Simulation summary

Mg8Au3Sn2 (Cmmm), (010) surface, 6.8 Å film | r2SCAN | DOS within ~0.2 eV of E_F: 0.389 states/eV per atom
trititanium aluminide (P63/mmc) | rVV10 | calculated HOMO-LUMO energy gap ΔE_HL: 0.000 eV
MoCoP (Pnma), (100) surface, film 8.6 angstroms in thickness | HSE06 | calculated energy gap: 0.00 eV
SnGe (P63mc), (10-10) surface, 7.5-Å-thick slab passivated with hydrogen | r2SCAN | conduction band minimum below the vacuum level: 3.69 eV
Fr4HfTe4 (I-42m), (110) surface, 5.5 Å film | HSE06 | valence band maximum below the vacuum level: 4.08 eV
Rh3Co (P63/mmc) | HSE06 (remark: doubtful: the cells may be in different spin or electronic states, so their differences needn't come from the stated change) | DOS within ~0.4 eV of E_F: 0.670 states/eV per atom | DOS spin polarization near E_F: -21.09 % | highest spin magnetic moment among all atomic sites: 2.470 μ_B
W2MoGe2Si4 (I4mm), neutral antisite tungsten on the molybdenum sublattice (WMo), 36-atom supercell, elemental reference states | optB88-vdW (remark: doubtful: it includes the strain energy of another functional's geometry) | E_form: 0.58 eV
Sr2SI2 (C2/m) | rVV10 | reciprocal of the direction-averaged inverse hole effective mass: 0.609 m_e
Y2BiO2 (I4/mmm), hafnium replacing yttrium (HfY), 10% Hf doping | PBEsol | DOS within ~0.4 eV of E_F: 0.131 states/eV per atom
TaW5 (C2/m), neutral antisite tungsten on the tantalum sublattice (WTa), 36-atom supercell | PBEsol | DOS within ~0.4 eV of E_F: 0.413 states/eV per atom
beta-NaFeO2-type magnesium silicon nitride, chlorine replacing nitrogen (ClN) (site 2 of 2), 1 out of 16 | vdW-DF-cx (remark: doubtful: it includes the strain energy of another functional's geometry) | substitution energy: 5.05 eV
silver indium diselenide (R-3m) | PBEsol | a: 3.942 Å | cell parameter along the c axis: 19.33 Å; vs experimental value: a = 3.947, c = 19.884 Å (α-NaFeO2 type, 300 K, metastable high-pressure phase at 1 bar)
L21 TiCo2Al | r2SCAN | DOS within ~0.4 eV of E_F: 0.347 states/eV per atom | highest spin magnetic moment among all atomic sites: 0.818 μ_B; vs experimental value: ordered moment = 0.35 μB (for Co)
SrIn2SnO6 (R3), neutral missing indium atom (VIn) (site 2 of 2), 40-atom supercell | HSE06 | calculated max. energy gap near E_F: 2.123 eV | calculated HOMO-LUMO energy gap ΔE_HL: 0.374 eV | net μ_spin per cell: 3 μ_B | highest spin magnetic moment among all atomic sites: 0.392 μ_B
calcium titanium oxide (R-3), neutral antisite calcium on the titanium sublattice (CaTi), 40-atom supercell | HSE12s | calculated HOMO-LUMO energy gap ΔE_HL: 2.795 eV | net μ_spin per cell: 2 μ_B | highest spin magnetic moment among all atomic sites: 0.577 μ_B
InGa3N3As (Cm), phosphorus replacing nitrogen (PN) (next to 3 Ga and 1 In), 1 out of 12 | PET-OMat-S (machine-learned potential) | substitution energy: -0.29 eV
ZrRuPdGa (I-4m2) | r2SCAN | V/N: 15.8 Å^3/atom
SrGaAlSe4 (P4/nbm), (101) surface, film 4.8 angstroms in thickness | HSE12 | calculated lowest direct band-gap energy E_dir: 3.840 eV
Ru2CoNi (R-3m), (11-20) surface, film 7.8 angstroms in thickness | PBEsol | DOS within ~0.2 eV of E_F: 1.531 states/eV per atom | DOS spin polarization near E_F: -5.27 % | highest spin magnetic moment among all atomic sites: 1.587 μ_B
LaScPtNiZn4 (Amm2) | r2SCAN | V/N: 17.8 Å^3/atom
Cs2SbSnH (P-1), neutral Cu interstitial, 30-atom cell, from the pure elements | BEEF-vdW (remark: doubtful: it includes the strain energy of another functional's geometry) | E_form: 1.36 eV
VCo3Si5 (I-4m2), Pt substituting for Co (next to 8 Si), 1 in 12 | LDA (remark: doubtful: it includes the strain energy of another functional's geometry) | substitution energy: 0.05 eV
Zr8Pd5Pt3Sn2Ge2Si4 (Cm) | r²SCAN+rVV10 | E_f: -0.94 eV/atom
CaYSc2Se4 (P2/m) | PBEsol | DOS within ~0.4 eV of E_F: 0.488 states/eV per atom
MgLa2Ni4Ge3 (P-4m2), neutral Ge vacancy (4-fold site), 30-atom cell, from the pure elements | BEEF-vdW (remark: doubtful: it includes the strain energy of another functional's geometry) | E_form: 2.98 eV
Mn2Fe (C2/c) | MEAM (force field) (remark: without LO-TO splitting) | highest-frequency Γ mode without LO–TO splitting: 236 cm-1
r-TiAl2, vanadium replacing titanium, 1 out of 8 | HSE06 (remark: doubtful: it includes the strain energy of another functional's geometry) | substitution energy: 0.77 eV
Fe2RuSn3 (Imma) | PET-OMat-S (machine-learned potential) | polycrystalline shear wave velocity: 2.473 km s⁻¹ | Debye characteristic temperature from elastic data: 309.1 K
Hf2ZrTiN2 (Amm2), neutral missing hafnium atom (VHf), 24-atom supercell, elemental reference states | BEEF-vdW (remark: doubtful: it includes the strain energy of another functional's geometry) | E_form: 3.64 eV
Fe4PdNi7 (P-1) | WC | net spin moment: 1.34 μB per atom
proustite silver orthothioarsenite | r2SCAN (remark: doubtful) | electron effective mass m*: 0.47 m_e
Ba2SrIn2AsP3 (Cm) | HSE06 | E_f: -0.92 eV/atom